Calculated properties

## Mg3Zn2O5 [#166]
MACE-MPA-0 (machine-learned potential) results
formation enthalpy: -2.27 eV/atom

## Ni9Cu2Ag [#12]
HSEsol results
net magnetization: 0.64 Bohr magnetons per atom

## Mg4STe2Se [#6]
r2SCAN+rVV10 results
formation enthalpy: -1.25 eV/atom

## ZrTiNi2Ge4 [#99], at 20 GPa
MACE-MPA-0 (machine-learned potential) results
average volume per atom: 13.8 Å^3/atom

## Lu2SiSe [#166]
GGA-PBEsol results
D(E) averaged from about 0.2 eV below to about 0.2 eV above EF: 0.251 states/eV per atom
mean Fermi velocity ⟨vF⟩: 5.139 10⁵ m/s
GH: 45.54 GPa
VRH-averaged elastic modulus E: 113.5 GPa
elastic stiffness constant C11: 123.7 GPa
elastic stiffness constant C12: 43.77 GPa

## PbHgTe2 [#31], at 1 GPa
vdW-DF2 results
remark: without LO-TO splitting
ω_max(Γ): 119 cm-1

## BiSbSe2Te [P21/m]
BEEF-vdW results
remark: without LO-TO splitting
ω_max(Γ): 179 cm-1
experimental value: BiSbSe2Te (alloy, R-3m): highest zone-centre phonon = 186.6 cm⁻¹ (5 K, Raman)

## TiNbSi2 [#71]
HSE12+SOC results
theoretical band gap Eg: 0.00 eV

## NbS [#187]
MS-B86bl results
average volume per atom: 15.5 Å^3/atom
experimental value: volume = 15.55 Å³/atom (diffraction)

## Zn2Cd2STe3 [#5]
Stillinger-Weber (force field) results
average volume per atom: 28.6 Å^3/atom

## BaAu2BP [#107]
r2SCAN+D3(BJ)-ATM results
average volume per atom: 22.5 Å^3/atom

## HfCu4ZnAl2 [#123]
SG4 results
D(E) averaged from about 0.2 eV below to about 0.2 eV above EF: 0.311 states/eV per atom

## MgLa2YN [#123]
GGA-PBEsol results
D(E) averaged from about 0.2 eV below to about 0.2 eV above EF: 1.143 states/eV per atom
GH: 29.67 GPa
VRH-averaged elastic modulus E: 75.10 GPa
elastic stiffness constant C11: 112.2 GPa
elastic stiffness constant C12: 37.66 GPa
elastic stiffness constant C13: 39.50 GPa

## Sb2SSeTe [P21/m], +3% biaxial strain in the (010) plane
HSE06+D3(BJ) results
average volume per atom: 28.2 Å^3/atom

## TaPt8 [I4/mmm], +1.6% uniaxial strain along [100], other dimensions held
r²SCAN results
remark: without LO-TO splitting
ω_max(Γ): 172 cm-1

## CaTlSbBr2Cl4 [#5]
GGA-PBEsol results
mean electronic dielectric constant ε∞: 3.868
n∞ (orientational average): 1.967